At the r2SCAN meta-GGA level, YIr2B2 (Fddd) shows a ΔE_f of -0.85 eV per atom.
At the mBJ level, KIrSe2 (P-3m1) shows an effective mass of electrons of 0.48 m_e.
According to HSE06 hybrid DFT, rhombohedral vanadium sesquioxide (P = 6 GPa) has a net magnetic moment μ of 0.80 Bohr magnetons per atom.
According to GLLB-SC, Na2Ta2Se3S (#156) ((0001)-plane biaxial strain: +1%) has a reciprocal of the direction-averaged inverse hole effective mass of 0.771 m_e.
At the DFT (PBEsol) level, Zn2OCl2 (#70) shows an effective mass of electrons of 0.30 m_e.
According to vdW-DF-cx, AlN (F-43m) (at 6 GPa) has an effective mass of electrons of 0.36 m_e.
According to HSE06 hybrid DFT, Mg2Hg3Zn2Te7 (#160) has a volume of 33.0 Å³/atom.
According to rev-vdW-DF2, Nb4Ir3Rh (#47) has a N(E) within ~0.2 eV of E_F of 0.819 states/eV per atom.
At the HISS level, Ba2Cu2Cd2Te5 (P1) shows a calculated band-gap energy of 1.61 eV.
At the DFT-LDA level, NiNb4 (C2/m) shows a N(E) within ~0.2 eV of E_F of 0.962 states/eV per atom.
At the mBJ level, MgHfSi2O7 (C2) (remark: doubtful) shows a reciprocal of the direction-averaged inverse hole effective mass of 3.211 m_e.
According to DFT (PBEsol), Ni8B3C (#89) ((110)-plane biaxial strain: +2.4%) has a N(E) within ~0.4 eV of E_F of 0.633 states/eV per atom, an E_strained − E_unstrained of 13.13 meV per atom and an average in-plane normal stress (+ tensile, − compressive) of 10.04 GPa.
According to PET-OMat-S (machine-learned potential), RuCu3Al3 (R3m) has a modulus of rigidity (Hill average) of 45.77 GPa, a Young's modulus (Voigt–Reuss–Hill average) of 122.2 GPa, an elastic modulus C11 of 185.8 GPa, an elastic modulus C12 of 95.45 GPa, an elastic modulus C13 of 75.12 GPa and an elastic modulus C33 of 250.8 GPa.
At the DFT (PBEsol) level, Ta2Ru5Co (#123) ((100)-plane biaxial strain: -1.5%) shows a N(E) within ~0.2 eV of E_F of 1.116 states/eV per atom, an E_strained − E_unstrained of 8.130 meV per atom and an average in-plane normal stress (+ tensile, − compressive) of -6.056 GPa.
At the SevenNet-l3i5 (machine-learned potential) level, VIrCoGa (#216) shows a ΔE_f of -0.38 eV per atom.
According to SevenNet-0 (machine-learned potential), Mg2Ta2Sc (#139) has an elastic modulus C11 of 107.0 GPa, an elastic modulus C12 of 82.00 GPa, an elastic modulus C13 of 74.46 GPa, an elastic modulus C33 of 129.4 GPa and an elastic modulus C44 of 23.89 GPa.
At the DFT (PBEsol) level, AgAl2S4 (#111) ((001)-plane biaxial strain: +0.5%) shows a N(E) within ~0.2 eV of E_F of 0.573 states/eV per atom, an E_strained − E_unstrained of 0.337 meV per atom and an average in-plane normal stress (+ tensile, − compressive) of 0.415 GPa.
According to WC, L12 Pt3Sn (#221) has a N(E) within ~0.2 eV of E_F of 0.309 states/eV per atom and a mean Fermi velocity ⟨v_F⟩ of 3.033 10⁵ m/s.
At the r2SCAN meta-GGA level, PbMg3SeTe3 (#25) shows a reciprocal of the direction-averaged inverse hole effective mass of 0.736 m_e.
At the DFT (PBEsol) level, LiScPdNi (#216) shows a volume of 14.4 Å³/atom.
At the DD-r2SCANH level, orthorhombic-I HfO2 (Pbca) shows a calculated min. direct gap of 6.768 eV. In experiments on HfO2 (monoclinic, P21/c), the smallest direct gap is 5.61 eV (powder, 300 K, diffuse reflectance).
According to r2SCAN+D3(BJ), C8H12 (#15) (P = 2 GPa) has a lowest ω_opt(Γ) (< 0 if imaginary) of 83.44 1/cm.
At the r2SCAN+rVV10 level, orthorhombic yttrium chromite (+1.6% axial strain along [100] at fixed cross-section) (remark: not the ground state; doubtful: the result may have an error that comes from the set-up or the analysis) shows an effective mass of electrons of 1.59 m_e.
According to DFT (PBEsol), Mg2Cu5O7 (#44) has a N(E) within ~0.4 eV of E_F of 0.895 states/eV per atom, a spin polarisation in the vicinity of the Fermi level of -8.73 % and a maximum spin magnetic moment on a single atom of 0.197 μ_B.